Computed values

| Compound | Symmetry | System | Method | Result | experiment |
|---|---|---|---|---|---|
| Ti2MoZr6N3 | C2/m, No. 12 | uniaxial [010] strain of -2% | r²SCAN | lattice constant a 5.264 Å; length of lattice vector b 9.877 Å; c-axis lattice parameter 7.798 Å; density ρ 6.465 g/cc; mean nearest-neighbor separation 2.127 Å; d_min(Mo–first shell) 2.071 Å | - |
| Li2AlIrO4 | P2/m | - | r²SCAN | lattice constant a 5.019 Å; length of lattice vector b 2.932 Å; c-axis lattice parameter 5.165 Å; density ρ 6.906 g/cc; mean nearest-neighbor separation 1.989 Å; angle β between the conventional lattice vectors a and c 110.0 deg | - |
| rhombohedral BaTiO3 | - | under 8 GPa | GGA-PBEsol | lattice constant a 5.543 Å; c-axis lattice parameter 6.790 Å; density ρ 6.431 g/cc; mean nearest-neighbor separation 2.094 Å; d_min(Ba–first shell) 2.753 Å; longest Ba bond length in the first coordination shell 2.791 Å | BaTiO3 (R3m) at ambient pressure: a = 5.657, c = 6.957 Å (diffraction); BaTiO3 (perovskite, P4mm) at ambient pressure: density 6 g/cm³ (approximate) |
| SiC | Imm2 | at 15 GPa | r²SCAN | lattice constant a 3.024 Å; length of lattice vector b 9.203 Å; c-axis lattice parameter 4.401 Å; density ρ 3.261 g/cc; mean nearest-neighbor separation 1.729 Å; d_min(C–first shell) 1.585 Å | SiC (6H, P63mc) at ambient pressure: density 3210 kg/m³ (300 K) |
| CdZnSe2 | R3m | - | r²SCAN | lattice constant a 4.159 Å; c-axis lattice parameter 20.61 Å; density ρ 5.419 g/cc; mean nearest-neighbor separation 2.504 Å; d_min(Se–first shell) 2.443 Å; longest Se bond length in the first coordination shell 2.646 Å | - |
| La2GaTe | R-3m, No. 166 | - | r²SCAN | lattice constant a 4.380 Å; c-axis lattice parameter 23.84 Å; density ρ 5.977 g/cc; mean nearest-neighbor separation 3.189 Å | - |
| Hf3Se2 | I4/mmm, No. 139 | - | r²SCAN+D3(BJ) | lattice constant a 3.536 Å; c-axis lattice parameter 16.81 Å; density ρ 10.96 g/cc; mean nearest-neighbor separation 2.737 Å; d_min(Se–first shell) 2.709 Å; longest Se bond length in the first coordination shell 2.851 Å | - |
| TlO3Cl | R3m, No. 160 | - | r²SCAN | lattice constant a 6.049 Å; density ρ 5.585 g/cc; mean nearest-neighbor separation 1.795 Å | a = 6.06, c = 8.15 Å (G0_7), density 5.5 g/cm³ (trigonal) |